Calculated properties

* KCsSb₂SSe₃ [P1, triclinic], -1.5% equibiaxial strain in (001): DFT (r2SCAN) volume 36 Å³ per atom
* Zn2ScPd2 [C2/m]: BEEF-vdW energy of formation -0.6 eV per atom
* beta-MnNi, uniaxially strained by +0.8% along [110]: HSEsol calculated band gap 0.0 eV [observed: unstrained MnNi (L1_0, P4/mmm): band gap = 0 eV (a metal, no gap)]
* AlGaCuNi [F4̄3m, cubic]: DFT-PBEsol elastic constant C44 100.7 GPa, Drude plasma energy (mean over directions) 7.396 eV, resistivity times mean free path, ρλ (mean over directions) 9.462 10⁻¹⁶ Ω m², Poisson's ratio (Hill average) 0.359
* LuPt2Al3 [P6/mmm]: DFT (LDA) density of states within about 0.2 eV of the Fermi level 0.391 states/eV per atom
* TiZrB₄ [P6/mmm, hexagonal], 1/1 superlattice: PBEsol+DMFT largest lasting moment of a d shell in the paramagnet 0.000 μB, largest instantaneous moment of a d shell 1.546 μB, mass enhancement of the quasiparticles 1.051
* MnOsAl [P4/nmm], +1% uniaxial strain along [100]: PBEsol+SOC density of states within about 0.2 eV of the Fermi level 0.898 states/eV per atom
* InFe₂Mn [Fm3̄m, cubic]: DFT (r2SCAN) (remark: not the ground state; doubtful; without LO-TO splitting) top optical phonon 188 cm⁻¹
* CaLaAsTe [R3m], on the lattice of CaLaAsSe: DFT (r2SCAN) lowest optical phonon at the zone centre (negative if imaginary) 109.4 cm⁻¹, mean electronic relative permittivity 9.301, long-wavelength refractive index (mean over directions) 3.050
* Ge₂Si [P3̄m1, trigonal], +1.5% equibiaxial strain in (0001): PET-MAD-S 1.6 (machine-learned potential) volume 22 Å³ per atom
* CaSrSb [I4/mmm, tetragonal]: hybrid DFT (HSE06) calculated band gap 0.6 eV
* GaCuSeS [I2₁2₁2₁, orthorhombic]: DFT-PBEsol energy of formation -0.5 eV per atom
* NbTaAsP [Cm, monoclinic]: DFT (r2SCAN) highest zone-centre vibration of the computed cell 388.0 cm⁻¹, energy of mixing from Nb2AsP and Ta2AsP in the Cm structure 0.830 meV/atom
* Hg₄SSeTe₂ [I4̄2m, tetragonal]: Stillinger-Weber (force field) volume 30 Å³ per atom
* Ge₄C [R3m, rhombohedral], (0001) plane strained biaxially by +3%, remaining dimensions unchanged: hybrid DFT (HSE06) calculated band gap 0.0 eV
* GaInP₂O₈ [C2, monoclinic]: hybrid DFT (HSE06) volume 16 Å³ per atom
* Y2Ti3MnAl4C2 [Fmmm]: MACE-MPA-0 (machine-learned potential) (remark: not the ground state) volume 16 Å³ per atom
* Pb₂TeCl₂ [P3̄m1, trigonal]: DFT (LDA) lowest optical phonon at the zone centre (negative if imaginary) 51.81 cm⁻¹
* Al₂GaInSb₄ [Amm2, orthorhombic]: hybrid DFT (HSE06) calculated band gap 0.8 eV
* Al₄IrPdLa₂ [Amm2, orthorhombic]: BEEF-vdW density of states within about 0.2 eV of the Fermi level 0.760 states/eV per atom
* Tl2PdHgCl6 [C2/m], +3% shear strain between [001] and [010]: DFT-PBEsol lowest optical phonon at the zone centre (negative if imaginary) 23.77 cm⁻¹, mean electronic relative permittivity 4.599, long-wavelength refractive index (mean over directions) 2.144
* BaSi₂ [P6/mmm, hexagonal], -3% equibiaxial strain in (112̄0): SevenNet-0 (machine-learned potential) volume 25 Å³ per atom [observed: unstrained BaSi2 (P6/mmm): volume = 26.87 Å³/atom (diffraction)]
* AuZnSr₂Ba₂ [P4̄m2, tetragonal]: DFT-PBEsol volume 39 Å³ per atom
* Ge₃Si [P4̄m2, tetragonal], uniaxially strained by +1.5% along [001]: DFT (r2SCAN) energy relative to the unstrained cell 1.689 meV/atom, uniaxial stress, positive in tension 1.783 GPa
* MnSrCs₂I₆ [Fm3̄m, cubic]: MACE-MPA-0 (machine-learned potential) bulk modulus 19 GPa
* Al₃Rh₂Mn [P4/mmm, tetragonal], +0.75% equibiaxial strain in (001): DFT-PBEsol net moment 0.3 μB per atom
* HgCu₂Zr [Fm3̄m, cubic]: hybrid DFT (HSE06) (remark: without LO-TO splitting) top optical phonon 201 cm⁻¹
* LaCaBa₁₀ [I4/mmm, tetragonal], +1% equibiaxial strain in (100): DFT-PBEsol volume 55 Å³ per atom
* NbTiHfN₃ [I4mm, tetragonal], under an applied pressure of 3 GPa: hybrid DFT (HSE06) volume 11 Å³ per atom
* InTlSe₂O₆F₂ [Pm, monoclinic]: hybrid DFT (HSE06) volume 16 Å³ per atom
* ZnAt2 [P42/nmc]: r2SCAN+D3(BJ) volume 39 Å³ per atom
* Ag2CdGeTeSe3 [Cm]: DFT (r2SCAN) volume 28 Å³ per atom